At the DFT-LDA level, TlF (P4/nmm) (at 0.5 GPa) shows a volume of 19 Å³/atom. In the lab, TlF (P4/nmm) at ambient pressure shows a volume of 21.91 Å³/atom (diffraction). At the PET-OMat-S (machine-learned potential) level, MnFe$_{3}$ (Pm-3m) shows a bulk modulus of 51 GPa. According to HSE, tetragonal YC2 (I4/mmm) (-1% biaxial strain in the (001) plane) (remark: without LO-TO splitting) has a top optical phonon of 1718 cm-1. According to G0W0+BSE, beta-BeO has an extinction coefficient at 193 nm of 0.000. According to HSE06+D3(BJ), WMo$_{2}$S$_{2}$Se$_{4}$ (Cm) ([010] axis strained uniaxially by -1.2%) has a calculated smallest direct gap of 1.910 eV. According to PBEsol+U, Ca2Mn3As2O2 (I-4m2) has a density of states within about 0.2 eV of the Fermi level of 0.183 states/eV per atom, a spin polarisation near the Fermi level of -3.00 % and a largest spin moment on one atom of 4.443 μB. At the MACE-MPA-0 (machine-learned potential) level, monoclinic AgSeO₃ (P2₁/m) ((001) in-plane biaxial strain of +3%) shows an energy relative to the unstrained cell of 6.972 meV/atom and a mean in-plane stress, positive in tension of 2.555 GPa. At the PET-OMAD-S (machine-learned potential) level, ZrVMo (P3m1) shows a lowest optical phonon at the zone centre (negative if imaginary) of 157.8 cm⁻¹. According to r²SCAN, Al$_{5}$Ni (P4/mmm) has a volume of 14 Å³/atom. At the PET-OMat-S (machine-learned potential) level, cubic ZnO$_{2}$ (+3% isotropic strain within the (001) plane) (remark: without LO-TO splitting) shows a top optical phonon of 832 cm-1. According to GGA-PBEsol, Sc$_{4}$HfRu (P4/mmm) has a density of states within about 0.2 eV of the Fermi level of 1.074 states/eV per atom, a shear modulus (Hill average) of 37.28 GPa, a Young's modulus (Hill average) of 96.22 GPa, an elastic constant C11 of 163.7 GPa, an elastic constant C12 of 37.94 GPa and an elastic constant C13 of 51.74 GPa. According to BEEF-vdW, L21 HfPd$_{2}$Sn (remark: without LO-TO splitting) has a top optical phonon of 140 cm-1. According to r²SCAN, IrPSe (Pmn2$_{1}$) has a calculated band gap of 1.0 eV. According to vdW-DF-cx, Ti$_{2}$IrB$_{2}$ (P4/mbm) has a density of states within about 0.2 eV of the Fermi level of 0.445 states/eV per atom. According to r²SCAN, TaRhP (P-62m) has a resistivity from phonons at 300 K (in the basal plane) of 122.7 μΩ cm, a resistivity from phonons at 300 K (along c) of 73.30 μΩ cm, an electron-phonon coupling constant λ of 0.471 and an electrons' mean free path at 300 K of 4.109 nm. According to HSE, Ta$_{5}$Co (P4/mmm) has a density of states within about 0.4 eV of the Fermi level of 0.751 states/eV per atom. According to HSE03, CoNi$_{3}$ (C2/m) (remark: doubtful: the cell isn't fully relaxed) has a density of states within about 0.4 eV of the Fermi level of 0.412 states/eV per atom, a spin polarisation near the Fermi level of -48.55 % and a largest spin moment on one atom of 2.165 μB. Measurements on CoNi3 (Fm-3m) find an ordered moment of 1.9 μB (for Co, neutron diffraction). According to AM05, SrZrAu2 (P4/mmm) has a lowest optical phonon at the zone centre (negative if imaginary) of 64.40 cm⁻¹. According to PET-OMat-S (machine-learned potential), Sc$_{4}$ZrTiIn$_{6}$ (I4/mmm) has a volume of 22 Å³/atom. At the GGA-PBEsol level, Y$_{2}$Ir$_{2}$In (Immm) (-1.5% isotropic strain within the (100) plane) shows a lowest optical phonon at the zone centre (negative if imaginary) of 78.09 cm⁻¹. At the r²SCAN level, L12 VPd$_{3}$ ([111] axis strained uniaxially by +2.25%) (remark: not the ground state) shows a lowest optical phonon at the zone centre (negative if imaginary) of 121.2 cm⁻¹. According to r2SCAN+D3(BJ), Ca$_{3}$MgCu$_{2}$ (P4/mmm) (-0.5% isotropic strain within the (100) plane) has a volume of 24 Å³/atom. According to WC, BaVO$_{2}$H (P4/mmm) has a net moment of 0.4 μB/atom. According to SG4, BAl$_{3}$P$_{3}$Sb (Pmm2) has a volume of 20 Å³/atom. At the HSEsol+SOC level, HfZrO$_{4}$ (I4$_{1}$/a) shows a calculated band gap of 5.9 eV. At the BEEF-vdW level, MgSiPBi (I212121) shows a calculated smallest direct gap of 0.279 eV. According to r²SCAN, Cd3In2GaP3Se3 (Cm) (at 1 GPa) has a volume of 26 Å³/atom. According to HSE, Co$_{5}$Ni (P4/mmm) has a volume of 11 Å³/atom. At the DD-RSH-CAM level, Sr$_{3}$Se$_{2}$Te (P-3m1) shows a calculated smallest direct gap of 3.626 eV. According to AM05, Ag2Ga2TeS3 (C2) (remark: doubtful: it includes the strain energy of another functional's geometry) has an energy of mixing from AgGaS2 and AgGaTe2 in the I-42d structure of 26.90 meV/atom. According to r²SCAN, GaBF$_{4}$ (I-42m) has a hole mass (harmonic mean over directions) of 3.077 m_e. According to HSE, Nb$_{11}$Fe (Immm) has a density of states within about 0.4 eV of the Fermi level of 0.887 states/eV per atom.